Calculated properties

Task: estimate the PET-OMAD-S (machine-learned potential) result for InAl3P2As2 in #25.
Answer: formation energy per atom -0.4 eV atom⁻¹

Q: What does HSE06 hybrid DFT give for GaCdCuS3 in #8 ((001) in-plane biaxial strain of -3%)?
A: The volume per atom is 20 Å3/atom.

Q: What does DFT (PBEsol) give for BiK3Se4 in #65?
A: The formation energy per atom is -0.6 eV atom⁻¹.

Q: What does HSE06 hybrid DFT give for InZr8 in #139?
A: The formation energy per atom is -0.1 eV atom⁻¹.

Task: estimate the r2SCAN meta-GGA result for InLiKCsCl6 in #156 (remark: doubtful: two programs disagree under PBEsol).
Answer: highest Γ-point phonon frequency of the simulation cell 341.2 cm^-1

Task: estimate the GFN1-xTB (tight binding) result for tetradymite-type Bi2Te2Se in R-3m (+5.4% shear strain between [11-20] and [1-100]) (remark: without LO-TO splitting).
Answer: top zone-centre optical mode 181 cm^-1
Measurements on unstrained Bi2Te2Se (R-3m) find a highest zone-centre phonon of 154.7 cm⁻¹ (4 K, Raman scattering).

Q: What does r2SCAN-L give for CsGeTeS2 in #1?
A: The formation energy per atom is -0.7 eV atom⁻¹.

Task: estimate the r2SCAN meta-GGA result for VPd2Au in P4/mmm.
Answer: in-plane ρ0 × λ (⊥ c) 6.294 10⁻¹⁶ Ω m² and ρλ along the c-axis 11.31 10⁻¹⁶ Ω m²